Calculated properties

[PET-OMat-S+D3(BJ) (machine-learned potential)] BaPbHf2O6 in P4/mmm, +6.75% shear strain between [110] and [001]: energy relative to the unstrained cell = 16.38 meV/atom, shear stress = 5.435 GPa
[HSEsol] Cu1 Ga1 S2 in Pmm2, no. 25: calculated band gap = 1.7 eV [expt.: Cu1 Ga1 S2 (chalcopyrite, I-42d): band gap = 2.38 eV (298 K)]
[PET-OMAD-S (machine-learned potential)] C2 Ge2 Si3 Sn1 in Pm, no. 6, under +4.5% shear between [001] and [010]: energy relative to the unstrained cell = 2.865 meV/atom, shear stress = 1.316 GPa
[PBE+D3] w-BN, uniaxial strain ∥ [11-20]: -3%: calculated band gap = 5.0 eV [expt.: unstrained BN (h-BN, P63/mmc): band gap = 6.1 eV]
[GLLB-SC] half-Heusler HfPtGe in F-43m, no. 216: mean electron mass = 0.85 electron masses
[vdW-DF-C09] Ge1 N2 Sn1 in Ima2, no. 46, ε_biax = -2.25% in the (001) plane: mean electron mass = 0.25 electron masses
[LDA] Mn2 O6 Pb1 Zr1 in R3, no. 146: energy of formation = -2.3 eV per atom
[r²SCAN] Cu4 Rb1 Te3 in P4/mmm, no. 123, (001) biaxial strain, ε_∥ = +4.5%, ε_⊥ = 0: density of states within about 0.2 eV of the Fermi level = 0.396 states/eV per atom, energy relative to the unstrained cell = 18.42 meV/atom, mean in-plane stress, positive in tension = 2.487 GPa
[HSE06@PBE] Ba2 Bi1 O6 Ta1 in Pmm2, no. 25, ε_biax = +3% in the (100) plane: calculated band gap = 3.1 eV [expt.: Ba2 Bi1 O6 Ta1 (R-3): band gap = 3.2 eV (film, 40 nm, optical absorption)]
[PBE] CaBe2Ge2-type SrPt₂As₂, uniaxial strain ∥ [100]: -1.5%: volume = 20 Å³ per atom
[PET-MAD-S 1.6 (machine-learned potential)] C1 Hf4 N7 Ti4 in Amm2, no. 38, external pressure of 10 GPa: volume = 10 Å³ per atom
[PET-OMat-S (machine-learned potential)] C1 Cr1 Ti1 Zr1 in P-6m2, no. 187: energy of formation = -0.2 eV per atom